| compound | space group | system | observed | functional | remark | ΔE_f [eV atom⁻¹] |
|---|---|---|---|---|---|---|
| In3AlSb4 | P-43m | - | - | rSCAN | doubtful: it includes the strain energy of another functional's geometry | -0.25 |
| GeSi5 | C2/m | - | - | r²SCAN | doubtful: it includes the strain energy of another functional's geometry | 0.01 |
| Ag2Mg | Fd-3m | - | - | GGA-PBE | doubtful: it includes the strain energy of another functional's geometry | -0.05 |
| In3Ag7Au2 | Amm2 | - | - | r²SCAN | doubtful: it includes the strain energy of another functional's geometry | 0.00 |
| SnPb2Se3 | I4/mmm | - | - | MACE-MPA-0 (machine-learned potential) | - | -0.53 |
| SnTiMg2O6 | R3 | - | - | r²SCAN | doubtful: it includes the strain energy of another functional's geometry | -2.80 |
| WV2C3 | P-62c | - | - | PET-MAD-S 1.6 (machine-learned potential) | - | -0.34 |
| ZnMg7S8 | P3m1 | - | - | MACE-MPA-0 (machine-learned potential) | - | -1.35 |
| K2PdCl4 | P4/mmm | - | formation enthalpy = -1095 kJ/mol (298.15 K) | DFT-LDA | doubtful: it includes the strain energy of another functional's geometry | -1.55 |
| TaMoSe4 | C2/m | sheet, 1 layer | - | SevenNet-0 (machine-learned potential) | doubtful: it includes the strain energy of another functional's geometry | -0.78 |
| Bi2SSeTe | R3m | - | - | PBE+D3(BJ) | - | -0.38 |
| InAgKCsCl6 | F-43m | - | - | GGA-PBEsol | - | -1.40 |
| hexagonal NiMg2 | - | - | formation enthalpy = -39.7 kJ/mol (by calorimetry) | RPBE | doubtful: it includes the strain energy of another functional's geometry | -0.16 |
| AlInSSe | Pm | - | - | MACE-MPA-0+D3(BJ) (machine-learned potential) | - | -0.64 |
| LaBiOSe2 | P4/nmm | - | - | GGA-PBEsol | - | -1.77 |
| GaIn2Sb3 | Cc | - | - | WC | doubtful: it includes the strain energy of another functional's geometry | -0.07 |
| WNbS4 | Cm | atomically thin sheet, 1-layer | - | PET-OMat-S (machine-learned potential) | doubtful: it includes the strain energy of another functional's geometry | -0.94 |
| RuZrTi2O8 | Immm | - | - | rVV10 | doubtful: it includes the strain energy of another functional's geometry | -2.79 |
| chalcopyrite CuAlSe2 | I-42d | - | - | PBE+D3(BJ) | doubtful: it includes the strain energy of another functional's geometry | -0.56 |
| Ga2InSc3N6 | Cm | - | - | GGA-PBEsol | - | -1.01 |
| NbTiCN | C2/m | - | - | PET-MAD-S 1.6 (machine-learned potential) | - | -1.27 |
| HgCdSeTe | R3m | - | - | SCAN | doubtful: it includes the strain energy of another functional's geometry | -0.38 |
| tetragonal strontium hafnate | - | - | SrHfO3 (monoclinic): formation enthalpy = -1827 kJ/mol | WC | doubtful: it includes the strain energy of another functional's geometry | -3.47 |
| Si2GeN4 | P2_1/m | - | - | DFT-LDA | doubtful: it includes the strain energy of another functional's geometry | -1.22 |